[r2SCAN] NiCo2Ru2 in #10: density of states within about 0.4 eV of the Fermi level = 1.075 states/eV per atom, spin polarisation near the Fermi level = -33.47 %, largest spin moment on one atom = 2.072 μB
[HSE06] Ni2Co2Ru in #12 (remark: doubtful: the cell isn't fully relaxed): density of states within about 0.4 eV of the Fermi level = 0.438 states/eV per atom, spin polarisation near the Fermi level = -42.88 %, largest spin moment on one atom = 2.036 μB
[SCAN] GaMo6Ge in #200: density of states within about 0.4 eV of the Fermi level = 0.450 states/eV per atom, energy of mixing from Mo3Ge and Mo3Ga in the Pm-3n structure = -9.073 meV/atom
[HSEsol] 1T-NbTe2: density of states within about 0.4 eV of the Fermi level = 0.511 states/eV per atom
[PBEsol] Ru4Al3Ga in Im-3m: density of states within about 0.4 eV of the Fermi level = 0.777 states/eV per atom, shear modulus (Hill average) = 112.8 GPa, Young's modulus (Hill average) = 289.8 GPa, highest zone-centre vibration of the computed cell = 357.7 cm⁻¹, energy of mixing from RuAl and RuGa in the Pm-3m structure = -4.862 meV/atom, Poisson's ratio (Hill average) = 0.284
[AM05] Ca6Pd2SbAu3 in #71: density of states within about 0.4 eV of the Fermi level = 0.423 states/eV per atom
[LDA] TiPtNiZn in F222 (remark: doubtful: the average over energy may be far from the value at the Fermi level itself, and can even change the other way): density of states within about 0.4 eV of the Fermi level = 0.681 states/eV per atom
[PBEsol+SOC] L12 AlNi3: density of states within about 0.4 eV of the Fermi level = 0.985 states/eV per atom, largest spin moment on one atom = 0.235 μB, largest orbital moment on one atom, in size = 0.015 μB; vs experiment: ordered moment 0.075 μB (cubic Cu3Au type (L1_2), for Ni, magnetisation)
[HSE06] Cu2ZrGe2 in #69: density of states within about 0.4 eV of the Fermi level = 0.264 states/eV per atom, highest zone-centre vibration of the computed cell = 313.8 cm⁻¹
[mBEEF] RuNb2 in #12: density of states within about 0.4 eV of the Fermi level = 0.818 states/eV per atom
[PBEsol] ordered ZrW0.5Mo1.5N3 in #149: density of states within about 0.4 eV of the Fermi level = 0.329 states/eV per atom, shear modulus (Hill average) = 208.9 GPa, Young's modulus (Hill average) = 518.4 GPa, elastic constant C11 = 524.2 GPa, elastic constant C12 = 215.9 GPa, elastic constant C13 = 197.7 GPa
[vdW-DF-C09] Ta2Si in #140: density of states within about 0.4 eV of the Fermi level = 0.601 states/eV per atom
[r2SCAN] NiHfGe in #62: density of states within about 0.4 eV of the Fermi level = 0.350 states/eV per atom, shear modulus (Hill average) = 94.84 GPa, Young's modulus (Hill average) = 241.1 GPa, Poisson's ratio (Hill average) = 0.271, longitudinal speed of sound in a polycrystal = 5.151 km/s, transverse speed of sound in a polycrystal = 2.887 km/s
[PBEsol] AgMn3As in #115: density of states within about 0.4 eV of the Fermi level = 0.842 states/eV per atom, highest zone-centre vibration of the computed cell = 304.5 cm⁻¹, largest spin moment on one atom = 3.461 μB
[r2SCAN] CoNiCu10 in C2/m: density of states within about 0.4 eV of the Fermi level = 0.412 states/eV per atom, spin polarisation near the Fermi level = -12.70 %, highest zone-centre vibration of the computed cell = 268.2 cm⁻¹, largest spin moment on one atom = 1.901 μB, energy of mixing from NiCu5 and CoCu5 in the C2/m structure = -1.196 meV/atom
[optB86b-vdW] TiWNbO9 in #156: density of states within about 0.4 eV of the Fermi level = 0.679 states/eV per atom, largest spin moment on one atom = 0.000 μB